First-principles data

* trigonal Rb4GaVF12 in P-3m1, No. 164, under uniaxial strain of -3% in the [0001] direction: GGA-PBEsol (remark: doubtful) c-axis lattice parameter 9.880 angstrom
* rutile germanium(IV) oxide in P42/mnm, No. 136, under uniaxial strain of -0.8% in the [100] direction: GGA-PBE c-axis lattice parameter 2.910 angstrom, calculated density 5.952 g/cm³, mean nearest-neighbour distance 1.901 angstrom, minimum first-shell distance around Ge 1.901 angstrom, maximum first-shell bond length around germanium 1.945 angstrom, mean transverse normal strain 0.242 %; vs experimental value: unstrained GeO2 (argutite (tetragonal), P42/mnm): a = 4.395, c = 2.852 Å; unstrained GeO2 (tetragonal, P42/mnm): density 6.239 g/cm³ (298 K)
* tetragonal LaYAl2O6 in I-42m, No. 121, +1% (100) biaxial strain: GGA-PBEsol c-axis lattice parameter 7.613 angstrom, calculated density 5.939 g/cm³, mean nearest-neighbour distance 2.002 angstrom, minimum first-shell distance around O 1.898 angstrom, maximum first-shell bond length around oxygen 1.909 angstrom, ε⊥ (normal to the (100) plane) -0.628 %
* Li2TaNbO6 in R-3, +2% biaxial strain in the (10-10) plane: GGA-PBE c-axis lattice parameter 14.13 angstrom, calculated density 5.707 g/cm³, mean nearest-neighbour distance 2.006 angstrom, minimum first-shell distance around O 1.995 angstrom, maximum first-shell bond length around oxygen 2.074 angstrom, ε⊥ (normal to the (10-10) plane) -1.137 %
* tetragonal PbBe2Ge2 in P4/nmm, No. 129, under uniaxial strain of +4.5% in the [100] direction: DFT-LDA c-axis lattice parameter 9.891 angstrom, calculated density 7.497 g/cm³, mean nearest-neighbour distance 2.493 angstrom, minimum first-shell distance around Pb 3.076 angstrom, maximum first-shell bond length around lead 3.345 angstrom, mean transverse normal strain -1.616 %
* rhombohedral PbTiS3 in R3m, No. 160, under uniaxial strain of +3% in the [11-20] direction: rev-vdW-DF2 c-axis lattice parameter 29.35 angstrom, calculated density 5.221 g/cm³, mean nearest-neighbour distance 2.529 angstrom, minimum first-shell distance around Pb 2.636 angstrom, maximum first-shell bond length around lead 2.646 angstrom, mean transverse normal strain -0.857 %; vs experimental value: unstrained PbTiS3 (tetragonal): density 5.74 g/cm³ (calculated from X-ray cell)
* rhombohedral CSi7 in R3, No. 146, under uniaxial strain of -1.5% in the [11-20] direction: GGA-PBEsol c-axis lattice parameter 5.647 angstrom, calculated density 2.805 g/cm³, mean nearest-neighbour distance 2.073 angstrom, minimum first-shell distance around Si 1.902 angstrom, maximum first-shell bond length around silicon 2.363 angstrom, mean transverse normal strain 0.352 %
* rhombohedral MgB2TiO6 in R-3, No. 148, +1.6% (11-20) biaxial strain: GGA-PBE c-axis lattice parameter 15.01 angstrom, calculated density 3.279 g/cm³, mean nearest-neighbour distance 1.525 angstrom, minimum first-shell distance around O 1.387 angstrom, maximum first-shell bond length around oxygen 1.391 angstrom, ε⊥ (normal to the (11-20) plane) -0.776 %
* trigonal Pd3AuBiSn in P3m1, No. 156: GGA-PBE (remark: doubtful) c-axis lattice parameter 6.034 angstrom
* tetragonal Fe2CoNi in P4/mmm, No. 123, under uniaxial strain of -2.25% in the [100] direction: GGA-PBEsol c-axis lattice parameter 3.469 angstrom, calculated density 8.884 g/cm³, mean nearest-neighbour distance 2.458 angstrom, minimum first-shell distance around Fe 2.458 angstrom, maximum first-shell bond length around iron 2.486 angstrom, mean transverse normal strain 0.717 %
* SiGe in P-6m2, -1% biaxial strain in the (10-10) plane: GGA-PBE c-axis lattice parameter 6.456 angstrom, calculated density 3.848 g/cm³, mean nearest-neighbour distance 2.388 angstrom, minimum first-shell distance around Ge 2.412 angstrom, maximum first-shell bond length around germanium 2.481 angstrom, ε⊥ (normal to the (10-10) plane) 0.434 %
* tetragonal CaNiGeH in P4/nmm, No. 129, +1% (100) biaxial strain: GGA-PBEsol c-axis lattice parameter 7.637 angstrom, calculated density 4.785 g/cm³, mean nearest-neighbour distance 2.305 angstrom, minimum first-shell distance around H 2.289 angstrom, maximum first-shell bond length around hydrogen 2.302 angstrom, ε⊥ (normal to the (100) plane) -0.458 %; vs experimental value: unstrained CaNiGeH (P4/nmm): a = 3.999, c = 7.76 Å (powder diffraction)
* Ni3Pb2Se2 shandite, -1.5% (10-10) biaxial strain: GGA-PBEsol c-axis lattice parameter 14.01 angstrom, calculated density 9.862 g/cm³, mean nearest-neighbour distance 2.422 angstrom, minimum first-shell distance around Ni 2.276 angstrom, maximum first-shell bond length around nickel 2.279 angstrom, ε⊥ (normal to the (10-10) plane) 1.826 %; vs experimental value: unstrained Ni3Pb2Se2 (R-3m): a = 5.617, c = 14.286 Å (diffraction)
* tetragonal GeSi9 in I-4m2, No. 119, under uniaxial strain of -1.6% in the [100] direction: GGA-PBEsol c-axis lattice parameter 27.38 angstrom, calculated density 2.686 g/cm³, mean nearest-neighbour distance 2.347 angstrom, minimum first-shell distance around Ge 2.374 angstrom, maximum first-shell bond length around germanium 2.385 angstrom, mean transverse normal strain 0.345 %
* tetragonal Sr2RuSnO6 in I4/m, No. 87, under uniaxial strain of -1.2% in the [100] direction: GGA-PBE (remark: not the ground state) c-axis lattice parameter 8.220 angstrom, calculated density 6.208 g/cm³, mean nearest-neighbour distance 2.130 angstrom, minimum first-shell distance around O 1.993 angstrom, maximum first-shell bond length around oxygen 2.117 angstrom, mean transverse normal strain 0.352 %
* tetragonal scandium orthotantalate in I-4m2, No. 119, under uniaxial strain of -3% in the [100] direction: r²SCAN c-axis lattice parameter 10.49 angstrom, calculated density 6.108 g/cm³, mean nearest-neighbour distance 1.980 angstrom, minimum first-shell distance around Ta 1.945 angstrom, maximum first-shell bond length around tantalum 2.006 angstrom, mean transverse normal strain 1.115 %